formula; space group; system; functional; remark; result; experiment
tetragonal hafnium(IV) silicate (HfSiO4); I41/amd; -; HSE06+BSE; -; "E_b^exc of the direct-exciton ground state 0.999 eV; first bright exciton energy E_X 6.183 eV; n(589 nm) with excitonic effects 2.025"; -
monoclinic Mg2Hg2RhNi; C2; -; r2SCAN; -; "DOS within ~0.4 eV of E_F 0.413 states/eV per atom; G_H 42.44 GPa; E_VRH 109.7 GPa; highest zone-center phonon frequency of the computed cell 313.9 1/cm; formation energy referenced to the I422 phases of Mg4RhNi and Hg4RhNi -69.58 meV per atom; ν (Hill average) 0.292"; -
ZnHg4SSeTe3; Cm; -; optPBE-vdW; -; volume 32.2 A^3/atom; -
rhombohedral ordered KBr0.5I0.5; R-3m; -; HSE06; -; theoretical band gap E_g 4.80 eV; -
Sr2AlBiO6; I4/m; -; SevenNet-0 (machine-learned potential); -; volume 13.1 A^3/atom; -
Mg2Cd3Te5; I-4m2; -; HSE12; -; theoretical minimum direct energy gap 2.421 eV; Cd0.6Mg0.4Te (alloy, F-43m): band gap 2.35 eV (film, 5 K)
tetragonal VCoGa2; P4/mmm; -; r2SCAN; -; "lattice parameter a 2.753 Å; lattice parameter c 6.676 Å; calculated density 8.180 g/cm3; average nearest-neighbor distance ⟨d_NN⟩ 2.511 Å"; -
tetragonal BaSe2S; P-421m; -2% strain applied along the [100] axis; PBEsol; -; "strain energy E_s 1.088 meV per atom; σ (uniaxial, tension positive) -0.655 GPa"; -
tetragonal iron disilicide (FeSi2); I4/mcm; -; HSE06; not the ground state; theoretical band gap E_g 0.00 eV; FeSi2 (β, Cmce): band gap 0.87 eV (pseudo-direct, approximate)
trigonal CdHgZn4S6; P3m1; -; PBEsol; -; "m_h* (harmonic average over directions) 0.456 mₑ; G_H 25.70 GPa; E_VRH 68.70 GPa; elastic constant C11 101.7 GPa; elastic constant C12 52.48 GPa"; -
cubic ordered RaZr0.5Ti0.5O3; Fm-3m; -; HSE06; -; theoretical band gap E_g 3.84 eV; -
tetragonal Ag2CaSnS4; I-42m; -; PBEsol; -; formation energy -0.69 eV atom⁻¹; -
Cd3Hg3Se5Te; P3m1; -; Stillinger-Weber (force field); -; volume 28.8 A^3/atom; -
rhombohedral Cs2Rb2BeAsP; R3m; (0001) biaxial strain, ε = +0.75%; HSE06; -; theoretical minimum direct energy gap 1.611 eV; -
ScZr2Al; P4/mmm; -; PBEsol; -; bulk modulus B 89 GPa; -
trigonal RbNaTeCl6; P312; -3.6% strain applied along the [1-100] axis; LDA; -; theoretical band gap E_g 3.08 eV; -
InAl5As6; C222; -; PBEsol; -; theoretical band gap E_g 1.36 eV; -
HfTiSe2Te2; P-3m1; -; optB88-vdW; -; "DOS within ~0.2 eV of E_F 0.473 states/eV per atom; G_H 20.78 GPa; E_VRH 51.37 GPa; elastic constant C11 88.71 GPa; elastic constant C12 18.87 GPa; elastic constant C13 14.69 GPa"; -
tetragonal HfZrPdZn; P4mm; -; r2SCAN; -; volume 18.2 A^3/atom; -
scheelite zirconium orthogermanate; -; (001) biaxial strain, ε = +1.5%; PBEsol; -; volume 10.6 A^3/atom; unstrained ZrGeO4 (I41/a): volume 10.41 Å³/atom (diffraction)
rhombohedral InAlS3; R3c; -4.5% strain applied along the [0001] axis; LAK; -; theoretical band gap E_g 2.79 eV; -
orthorhombic Ge2AlTaO6; Pmm2; -; MACE-MPA-0 (machine-learned potential); -; volume 12.3 A^3/atom; -
triclinic ordered BaAl0.5Ga1.5O4; P1; -; MACE-MPA-0 (machine-learned potential); -; "transverse acoustic velocity v_T in polycrystalline form 2.733 km s⁻¹; Debye temperature from elastic wave velocities 358.4 K"; -
tetragonal Sr2ZnO2ClBr; I4mm; -; MACE-MPA-0 (machine-learned potential); -; "G_H 23.97 GPa; E_VRH 58.32 GPa; elastic constant C11 100.4 GPa; elastic constant C12 62.11 GPa; elastic constant C13 15.53 GPa; elastic constant C33 23.77 GPa"; -
orthorhombic Al3As2Sb; Imm2; -; PET-MAD-S 1.6 (machine-learned potential); -; "lowest zone-center optical phonon frequency (negative if imaginary) 77.52 1/cm; isotropic average of the lattice thermal conductivity tensor at room temperature 37.71 W/m-K; κ_l,avg (300 K, no isotope scattering) 38.34 W/m-K"; -
Ca2Au2AsP; P3m1; -; r2SCAN; doubtful; volume 21.7 A^3/atom; -
tetragonal RbAuS2; P4/mbm; -; PBEsol; -; "G_H 13.27 GPa; E_VRH 34.11 GPa; elastic constant C11 35.20 GPa; elastic constant C12 14.40 GPa; elastic constant C13 13.09 GPa"; -
hexagonal FrLaO2; P63/mmc; -; HSE03+SOC; -; volume 21.7 A^3/atom; -
orthorhombic Sc2ZrN3; Immm; -; HSE06; -; lowest zone-center optical phonon frequency (negative if imaginary) 217.8 1/cm; -
cubic TaCoCu4; F-43m; -; r2SCAN; doubtful: a missing or small moment may come from starting with too little spin, or none; volume 12.2 A^3/atom; -
L10 AuCu; P4/mmm; +2% uniaxial strain along [110], other dimensions held; EAM (force field); without LO-TO splitting; highest-frequency Γ mode without LO–TO splitting 188 1/cm; -
trigonal GeBi4STe6; P-3m1; -; r2SCAN+rVV10; without LO-TO splitting; highest-frequency Γ mode without LO–TO splitting 214 1/cm; -